BaRhCu$_{2}$, (11$\bar{2}$0) thin film, about 8 Å thick (on the ordered crystal's own axes), with Ni for the outermost Cu by DFT-LDA -> work function 3.03 eV
HfTi$_{2}$Al$_{4}$(101) (space group I4/mmm), 4.1 Å film by SOGGA -> density of states within about 0.2 eV of the Fermi level 1.483 states/eV per atom
Mo2S3Te, W substituting for Mo (next to 4 S and 2 Te) in a sheet, 1 in 12 by GGA-PBEsol (remark: doubtful) -> ionization energy 6.06 eV
NiAs-type CoSb (space group P63/mmc), (11-20) surface, 7.6 Å film by r2SCAN+rVV10 -> density of states within about 0.4 eV of the Fermi level 1.132 states/eV per atom
Y8C3Se4O (space group R-3m), neutral Se interstitial, 32-atom cell by r²SCAN -> density of states within about 0.4 eV of the Fermi level 0.160 states/eV per atom
Zr$_{2}$In (space group C2/m) by GGA-PBEsol -> volume 21.9 Å³ per atom
TiO2-II (space group Pbcn) by PBE0 -> theoretical widest gap near the Fermi level 5.001 eV, theoretical gap between filled and empty levels 5.001 eV; vs experiment: TiO2 (Pbcn): band gap 3.18 eV (powder, nanostructure, valence-loss EELS and UV-VIS diffuse reflectance)
NiAu$_{4}$Cu$_{3}$ (space group Pmmm), neutral missing Ni atom (v$_{Ni}$), 32-atom cell, from the pure elements by DFT-LDA (remark: doubtful: it includes the strain energy of another functional's geometry) -> formation energy 0.76 eV
CaZn2GaSi (space group I-4m2) by mBEEF (remark: doubtful: it includes the strain energy of another functional's geometry) -> formation energy -0.25 eV per atom
NbVMn$_{2}$, (110) thin film, about 10 Å thick, with Re for the outermost Mn by HSE -> theoretical band gap 0.00 eV
Rb2K4SbBi (space group P-6m2) by BEEF-vdW -> elastic constant C33 23.47 GPa, elastic constant C44 3.09 GPa, Poisson's ratio (Hill average) 0.314
CoNbGe$_{2}$ (space group P4/nmm) by GGA-PBEsol -> density of states within about 0.2 eV of the Fermi level 0.552 states/eV per atom, shear modulus (Hill average) 103.3 GPa, Young's modulus (Hill average) 258.4 GPa, elastic constant C11 284.1 GPa, elastic constant C12 133.5 GPa, elastic constant C13 115.9 GPa